{"formula": "Zr₃Si₃N₈", "sg": "R3", "xc": "PET-OMat-S (machine-learned potential)", "incompressibility [GPa]": 150}
{"formula": "Al6P4SbAs", "sg": "C222", "xc": "GGA-PBEsol", "incompressibility [GPa]": 77}
{"formula": "ZrPd8", "sg": "I4/mmm", "xc": "r²SCAN", "incompressibility [GPa]": 182}
{"formula": "In2SeS", "sg": "P-3m1", "xc": "LDA", "incompressibility [GPa]": 32}
{"formula": "FrLiHgS2", "sg": "I-4m2", "xc": "PET-MAD-S 1.6 (machine-learned potential)", "incompressibility [GPa]": 27}
{"formula": "titanium ditelluride", "sg": "P6₃/mmc", "experiment": "TiTe2 (1T, CdI2-type trigonal, P-3m1): bulk modulus = 28.6 GPa (powder, high-pressure synchrotron XRD)", "xc": "rev-vdW-DF2", "incompressibility [GPa]": 33}
{"formula": "intermetallic Nb₃Mo₃Ni₂", "sg": "P4mm", "xc": "r²SCAN", "incompressibility [GPa]": 211}
{"formula": "Al₄InNSb₄", "sg": "I-4", "case": "at 1 GPa", "xc": "GGA-PBEsol", "incompressibility [GPa]": 71}
{"formula": "Sc4InSeS2", "sg": "P2/m", "xc": "SevenNet-l3i5 (machine-learned potential)", "incompressibility [GPa]": 89}
{"formula": "intermetallic ZrRuMnAl", "sg": "F-43m", "xc": "GGA-PBEsol", "incompressibility [GPa]": 175}
{"formula": "GaB₃NPAs₂", "sg": "Cm", "xc": "GFN1-xTB (tight binding)", "incompressibility [GPa]": 142}
{"formula": "Zn₃MgC₄N₈", "sg": "R-3m", "xc": "BEEF-vdW", "incompressibility [GPa]": 100}
{"formula": "ScSiS₃", "sg": "P-31m", "xc": "rVV10", "incompressibility [GPa]": 35}
{"formula": "intermetallic Y₄RuNi₃", "sg": "I4/mmm", "case": "I4/mmm order with 50% unlike pairs", "xc": "SevenNet-l3i5 (machine-learned potential)", "incompressibility [GPa]": 86}
{"formula": "intermetallic Mg₂AgAl", "sg": "P6₃/mmc", "xc": "SevenNet-l3i5 (machine-learned potential)", "incompressibility [GPa]": 51}
{"formula": "Cd₅BeS₂Te₄", "sg": "P3m1", "xc": "PET-OMat-S (machine-learned potential)", "incompressibility [GPa]": 41}